Computed values

When Pd<sub>4</sub>AuIn (space group C2/m) is calculated with PET-OMAD-S (machine-learned potential), the cell volume per atom is 15.6 Å³/atom.

We ran vdW-DF3-opt2 on BaTa<sub>4</sub>C<sub>6</sub> (space group P4/mmm) and found that its cell volume per atom is 15.0 Å³/atom.

When Fr<sub>9</sub>Bi<sub>2</sub>Sb (space group Immm) (-2.25% isotropic strain within the (010) plane) is calculated with PBEsol, the cell volume per atom is 50.4 Å³/atom.

In experiments on YOCl (P4/nmm), the volume is 16.75 Å³/atom (diffraction). When YOCl (space group Pmmn) is calculated with r²SCAN+D3(BJ), the cell volume per atom is 21.6 Å³/atom.

When CaMgGe (space group P-62m) is calculated with LDA, the cell volume per atom is 21.8 Å³/atom.

We ran MACE-MPA-0 (machine-learned potential) on Na<sub>3</sub>FeO<sub>4</sub> (space group I4/mmm) (remark: not the ground state) and found that its cell volume per atom is 13.9 Å³/atom.

When Pd<sub>2</sub>Co<sub>3</sub>Ni<sub>2</sub> (space group R3m) (-2% isotropic strain within the (11-20) plane) is calculated with PBEsol, the cell volume per atom is 11.5 Å³/atom.

We ran rev-vdW-DF2 on ZrSnSe<sub>2</sub>Te<sub>2</sub> (space group P-3m1) and found that its cell volume per atom is 28.9 Å³/atom.

We ran MACE-MPA-0 (machine-learned potential) on LaCoNiAs<sub>2</sub> (space group P4/nmm) and found that its cell volume per atom is 16.9 Å³/atom.

We ran GFN1-xTB (tight binding) on GeSi5 (space group C222) and found that its cell volume per atom is 22.4 Å³/atom.

When SnSi<sub>5</sub>C<sub>2</sub> (space group Pmm2) is calculated with GFN1-xTB (tight binding) (remark: doubtful: it relaxed to a cell whose proportions differ from the given one's by over 8%), the cell volume per atom is 14.7 Å³/atom.

We ran HSE06 on MgIn<sub>2</sub>SiN<sub>4</sub> (space group I-42m) (+1.6% isotropic strain within the (001) plane) and found that its cell volume per atom is 13.0 Å³/atom.